Simulation summary

With r2SCAN+U, we obtain for Cr3V16O18F2 [P-1] a volume of 10.5 A^3/atom.
Calculations on chalcopyrite LiGaTe2 [I-42d] with HSEsol yield a volume of 29.1 A^3/atom.
Calculations on TlCu₂S₂ [No. 139] with r²SCAN yield a volume of 19.2 A^3/atom. In experiments on TlCu2S2 (I4/mmm), the volume is 19.09 Å³/atom (diffraction).
With r²SCAN, we obtain for PrAcN₂ [No. 186] a volume of 23.2 A^3/atom.
Calculations on Cs₂Pb₂S₃ [No. 166] with r²SCAN yield a volume of 42.3 A^3/atom.
With r²SCAN, we obtain for Rb₂HgPtF₆ [No. 225] a volume of 20.5 A^3/atom.
With r²SCAN, we obtain for chalcopyrite ZnSnN₂ a volume of 13.5 A^3/atom.
With r²SCAN, we obtain for Th₂CH₃ [No. 164] a volume of 13.1 A^3/atom.